First-principles data

r²SCAN predicts that monoclinic Ta2Rb3AsS11 [#9] has an atomic volume of 27.1 Å³ per atom. When it is measured, the volume is 25.67 Å³/atom (100 K, diffraction).
revTPSS gives apatite Ca5P3O12F an atomic volume of 12.5 Å³ per atom. In the lab, it shows a volume of 12.47 Å³/atom (diffraction).
HSEsol gives NaTl-type InLi an atomic volume of 19.2 Å³ per atom. In the lab, it shows a volume of 19.53 Å³/atom (diffraction).
revTPSS gives lillianite (Bi2Pb3S6) an atomic volume of 25.9 Å³ per atom. In the lab, Bi2Pb3S6 (Cmcm) shows a volume of 25.89 Å³/atom (diffraction).
MS2 gives monoclinic Pt3Ta [#11] an atomic volume of 15.3 Å³ per atom. Experimentally, it has a volume of 15.35 Å³/atom (diffraction).
DFT-LDA predicts that cubic AlHfAu2 [#225] has an atomic volume of 17.1 Å³ per atom.
r²SCAN+D4 predicts that L21 InZrPd2 has an atomic volume of 17.7 Å³ per atom.
HSE gives monoclinic AuRbI3 [#12] an atomic volume of 44.8 Å³ per atom. When it is measured, the volume is 40.85 Å³/atom (295 K, diffraction).
AM05 gives TiS3 [P21/m] (remark: it relaxed far from the starting structure) an atomic volume of 26.1 Å³ per atom. Measurements on TiS3 (P21/m) find a volume of 18.12 Å³/atom (293 K, diffraction).
AM05 gives monoclinic Al4BaSe7 [#7] an atomic volume of 26.6 Å³ per atom. Measurements on it find a volume of 25.32 Å³/atom (93 K, diffraction).
MACE-MPA-0 (a learned potential that was trained on PBE), at its own relaxed structure and not DFT's gives rock salt AgBr an atomic volume of 25.0 Å³ per atom. When it is measured, the volume is 24.07 Å³/atom (diffraction).
GGA-PBEsol predicts that Pb2(VO)3(SeO3)5 [Pnma] has an atomic volume of 14.4 Å³ per atom. Experiment gives it a volume of 14.74 Å³/atom (293 K, diffraction).
vdW-DF-cx gives half-Heusler HfCoSb [F-43m] an atomic volume of 18.0 Å³ per atom.
BEEF-vdW predicts that cotunnite-type CaH2 [Pnma] has an atomic volume of 12.2 Å³ per atom. In experiments on it, the volume is 12.25 Å³/atom (150 K, diffraction).
revPBE gives orthorhombic Bi2I4O13 [#19] an atomic volume of 18.6 Å³ per atom. In the lab, it shows a volume of 15.62 Å³/atom (163 K, diffraction).
r²SCAN+D4 gives trigonal Mn2SrAs2 [#164] an atomic volume of 23.5 Å³ per atom.
SCAN gives tetragonal AuCsBr3 perovskite [#139] an atomic volume of 34.5 Å³ per atom.
MS2 gives tetragonal Ta2Mn3O8 [#88] an atomic volume of 11.8 Å³ per atom. Measurements on it find a volume of 11.81 Å³/atom (100 K, diffraction).
OFR2 predicts that NaCl-type SrSe has an atomic volume of 29.9 Å³ per atom. Measurements on SrSe (Fm-3m) find a volume of 30.23 Å³/atom (diffraction).
HSEsol predicts that tetragonal UAs2 [#129] has an atomic volume of 21.4 Å³ per atom. In the lab, it shows a volume of 21.15 Å³/atom (diffraction).
PBE0 gives gamma′-Fe4N [Pm-3m] an atomic volume of 11.3 Å³ per atom. In the lab, Fe4N (P-43m) shows a volume of 10.89 Å³/atom (diffraction).
BLYP predicts that tetragonal Ni2LuB2C [#139] has an atomic volume of 11.0 Å³ per atom.
r²SCANh gives La3LuSe6 [Pnnm] an atomic volume of 27.4 Å³ per atom. When La3LuSe6 (Pnnm) is measured, the volume is 26.68 Å³/atom (193 K, diffraction).
GGA-PBEsol gives C15 Pt2Pr an atomic volume of 19.2 Å³ per atom. Experimentally, it has a volume of 19.09 Å³/atom (diffraction).
rVV10 gives skutterudite IrAs3 an atomic volume of 20.5 Å³ per atom. As measured, it has a volume of 18.97 Å³/atom (diffraction).
GGA-PBE gives cubic TiBr4 an atomic volume of 48.7 Å³ per atom. Measurements on it find a volume of 35.67 Å³/atom (diffraction).
vdW-DF3-opt2 predicts that orthorhombic PbFeO4B [#62] has an atomic volume of 12.2 Å³ per atom. In experiments on it, the volume is 12.39 Å³/atom (293 K, diffraction).
SCAN gives L21 InHfPd2 an atomic volume of 17.2 Å³ per atom.
revTPSS gives δ-YH2 [Fm-3m] an atomic volume of 11.7 Å³ per atom. In experiments on it, the volume is 11.71 Å³/atom (diffraction).
PBE+D3 predicts that cementite (Fe3C) has an atomic volume of 9.2 Å³ per atom. When it is measured, the volume is 9.70 Å³/atom (340 K, diffraction).
PBE0 predicts that monoclinic ordered Ba0.6Sr0.4TiO3 [#12] has an atomic volume of 12.3 Å³ per atom.
HSE06+D3 predicts that CuFeSe2 [P-42m] (remark: D3 may have made this false) has an atomic volume of 20.8 Å³ per atom. Experimentally, CuFeSe2 (P-42c) has a volume of 21.12 Å³/atom (diffraction).